Computed values

With PBEsol, Reuss's bound at 300 K, on the crystal relaxed again in that, we obtain for L12 Ni3Al an incompressibility of 194 GPa. When it is measured, the bulk modulus is 173.9 GPa (single crystal).
Calculations on aragonite-type SrCO3 with SCAN, Reuss's bound, as under hydrostatic pressure yield an incompressibility of 61 GPa. In the lab, it shows a bulk modulus of 62 GPa (powder, high-pressure X-ray diffraction).